PBEsol+U gives CuMnO2 (P-1, no. 2) (+1% axial strain in the [100] direction) a largest atomic spin magnetic moment of 3.814 Bohr magnetons. When unstrained CuMnO2 (triclinic low-temperature crednerite (C-1 setting), P-1) is measured, the ordered moment is 3.03 μB (for Mn, 4 K, neutron powder diffraction). HSE06+D3(BJ) gives HfPtS4 (P1, no. 1) a calculated E_gap of 1.75 eV. r2SCAN+rVV10 gives TaMo4S6Se4 (P3m1, no. 156) a ΔEf of -0.73 eV per atom. CHGNet 0.3.0 (machine-learned potential) predicts that NiVO4 (Imma) has a compression modulus of 81 GPa. r2SCAN predicts that cubic silver phosphate (biaxial ε∥ = +2.25%, (001) plane) has a median energy of optical excitations of 8.129 eV, a strain energy per atom of 3.749 meV per atom and a mean in-plane stress σ∥ (positive = tensile) of 2.083 GPa. HSE06+D3 gives C14H4Br10 (P-1, no. 2) an atomic volume of 18.7 Å³ per atom. Experimentally, it has a volume of 17.65 Å³/atom (273 K, diffraction). PBEsol predicts that lithium hexafluoroplumbate (Li2PbF6) (R3, no. 146) has a calculated E_gap of 3.36 eV. r2SCAN gives LuOH (R-3m, no. 166) a ΔEf of -2.47 eV per atom. LDA gives Rh (Fm-3m) (+2.4% uniaxial strain along [111], other dimensions held) a N(E) within ~0.2 eV of EF of 1.302 states/eV per atom, a Fermi velocity averaged over the Fermi surface of 6.102 10⁵ m/s, a strain energy per atom of 14.23 meV per atom and a σ_uniaxial (tensile > 0) of 13.51 GPa. r2SCAN gives Cu4HgSn (C2/m, no. 12) a crystal density of 10.59 g/cc, a mean nearest-neighbour distance of 2.600 Å, a length of lattice vector a of 9.246 Å, a unit cell dimension b of 3.226 Å, a c-axis lattice parameter of 6.436 Å and a ∠(a, c) of the conventional cell of 110.4 °. PBEsol predicts that Ta4Os2NiPdSn4 (I-4, no. 82) (biaxial ε∥ = +1.5%, (001) plane) has an atomic volume of 19.4 Å³ per atom. B1WC predicts that ScSeCl (Pmmn) has a calculated minimum direct band gap of 2.453 eV. r2SCAN gives Ti2Zr2O (P4/mmm, no. 123) a crystal density of 5.853 g/cc, a mean nearest-neighbour distance of 2.330 Å, a length of lattice vector a of 4.520 Å, a c-axis lattice parameter of 4.084 Å and a mean first-shell distance ⟨R⟩ for the Ti site of 2.946 Å. PBEsol gives hexagonal tungsten trioxide (P6/mmm, no. 191) (biaxial ε∥ = -1%, (11-20) plane) a strain energy per atom of 5.217 meV per atom and a mean in-plane stress σ∥ (positive = tensile) of -5.261 GPa. r2SCAN gives Hf3SnO2 (C2/m) an atomic volume of 15.8 Å³ per atom. PBEsol predicts that CsAcS2 (P63/mmc, no. 194) (remark: without LO-TO splitting) has a highest-frequency Γ mode without LO–TO splitting of 244 cm-1. B1WC gives silicon carbide (SiC) (P3m1, no. 156) (uniaxial [1-100] strain of +2%, laterally clamped) a calculated E_gap of 2.59 eV. When unstrained SiC (hexagonal, P63mc) is measured, the band gap is 3.0 eV (293 K). PBEsol gives TaPt6Sb (P4/mmm, no. 123) a ΔEf of -0.41 eV per atom. SevenNet-0 (machine-learned potential) predicts that MnIr4Al5 (P4/mmm, no. 123) has an atomic volume of 13.6 Å³ per atom. MACE-MPA-0 (machine-learned potential) gives Mg3Cu2In2 (R-3m, no. 166) a ΔEf of -0.06 eV per atom. HSE06 predicts that TiAgGe2 (P4/nmm, no. 129) (at the lattice parameters of HfAgGe2) has a calculated E_gap of 0.00 eV. r2SCAN gives ZnCd4S4Se (P1, no. 1) (-1% axial strain in the [010] direction) a strain energy per atom of 0.492 meV per atom and a σ_uniaxial (tensile > 0) of -0.540 GPa. optB88-vdW predicts that Nb2Co2In (P4/mbm, no. 127) has a N(E) within ~0.2 eV of EF of 0.737 states/eV per atom. DD-r2SCANH gives Li3MoO3Cl3 (R3) a calculated E_gap of 5.26 eV. WC predicts that Ca2LaAgS4 (P2/m, no. 10) (remark: doubtful: it includes the strain energy of another functional's geometry) has a ΔEf of -1.82 eV per atom. BEEF-vdW gives Si4CSn3 (Cm, no. 8) (under 1.5 GPa pressure) an atomic volume of 22.0 Å³ per atom. PET-OMat-S (machine-learned potential) gives zinc-blende SiSn (biaxial ε∥ = +0.75%, (111) plane) a strain energy per atom of 1.264 meV per atom and a mean in-plane stress σ∥ (positive = tensile) of 0.927 GPa. LDA predicts that BaNiF6 (R-3m) has a hole eff. mass (directional harmonic avg.) of 4.517 m_0. r2SCAN+rVV10 predicts that ScSb3Se4Te2 (Cm, no. 8) (-2% axial strain in the [010] direction) has a CBM effective mass of 0.31 m_0. PET-MAD-S 1.6 (machine-learned potential) predicts that ZrTiMo2Si2 (Pmn21, no. 31) has a ΔEf of -0.72 eV per atom. r2SCAN gives IrGa2O6 (Pnnm) an atomic volume of 10.8 Å³ per atom. PET-OMat-S (machine-learned potential) predicts that MgCePd2P2 (P-3m1) (remark: without LO-TO splitting) has a highest-frequency Γ mode without LO–TO splitting of 283 cm-1.